DFT results

Experimentally, Ag1 O2 Sc1 (R-3m) has an optical gap of 3.8 eV (powder, diffuse reflectance).
Q: What does r²SCAN+rVV10 give for Ag1 O2 Sc1 (#194)?
A: The calculated band-gap energy is 2.54 eV.

In the lab, SrSb2O6 (P-31m) shows a band gap of 5.0 eV (powder, optical).
Task: estimate the an optimally tuned hybrid with spin-orbit coupling result for PbSb2O6-type SrSb₂O₆ (#162).
Answer: calculated band-gap energy 6.06 eV

Q: What does HSE06 give for Cs2 F6 Ge1 (#225)?
A: The calculated band-gap energy is 8.75 eV.

Q: What does r²SCAN+rVV10 give for Ga2Se2S (Imm2)?
A: The calculated band-gap energy is 1.81 eV.

Q: What does r²SCAN+rVV10 give for Ir2 Rb1 Sb2 (#139)?
A: The calculated band-gap energy is 0.00 eV.

Task: estimate the HSE06 result for Ag1 Cl6 Nb1 (#149).
Answer: calculated band-gap energy 2.10 eV

Q: What does HSE06 give for Na2NiTe2 (Cmc21)?
A: The calculated band-gap energy is 1.43 eV.

Q: What does r2SCAN give for Mg2 N3 Ta1 (#15)?
A: The calculated band-gap energy is 2.00 eV.

Q: What does HSE06 give for CsCuTe (P63/mmc)?
A: The calculated band-gap energy is 1.49 eV.

Task: estimate the an optimally tuned hybrid with spin-orbit coupling result for Ba1 O3 Sn2 (#166).
Answer: calculated band-gap energy 1.71 eV

Task: estimate the HSE06 result for C1 O4 Zr1 (#38).
Answer: calculated band-gap energy 4.87 eV

Q: What does r2SCAN give for Ba2 Ca2 Sb1 Tl1 (#99)?
A: The calculated band-gap energy is 0.00 eV.

Q: What does HSE06 give for NaGaOSe (Pmc21)?
A: The calculated band-gap energy is 3.36 eV.

Q: What does PBEsol give for CuPSe3 (R-3)?
A: The calculated band-gap energy is 0.00 eV.

Task: estimate the PBEsol result for LaRh2Ge2 (I4/mmm).
Answer: calculated band-gap energy 0.00 eV

Q: What does PBEsol give for B1 H4 K4 Rb1 (#115)?
A: The calculated band-gap energy is 0.00 eV.

Task: estimate the HSE06 result for Cs3 Cu1 S9 Te1 (#64).
Answer: calculated band-gap energy 2.36 eV

Q: What does HSE06 give for Fe1 O5 Sr2 Tl1 (#123)?
A: The calculated band-gap energy is 0.05 eV.

Experimentally, UO3 (Pm-3m) has a band gap of 2.17 eV (experimental value quoted from Idriss).
Task: estimate the DD-r²SCANH with spin-orbit coupling result for delta-UO₃.
Answer: calculated band-gap energy 2.58 eV

Task: estimate the DD-r²SCANH with spin-orbit coupling result for RbNaPbO3 (C2/c).
Answer: calculated band-gap energy 3.96 eV

Q: What does PBEsol give for Sm3InC (Pm-3m) (remark: 4f levels left out)?
A: The calculated band-gap energy is 0.00 eV.

Task: estimate the r²SCANh result for Al1 In1 O4 Si1 (#14).
Answer: calculated band-gap energy 3.29 eV

Q: What does HSE06+D3 give for Br1 Nb1 O2 (#11)?
A: The calculated band-gap energy is 2.79 eV.

Q: What does HSE06+D3 give for Ga1 H2 N1 (#156)?
A: The calculated band-gap energy is 4.97 eV.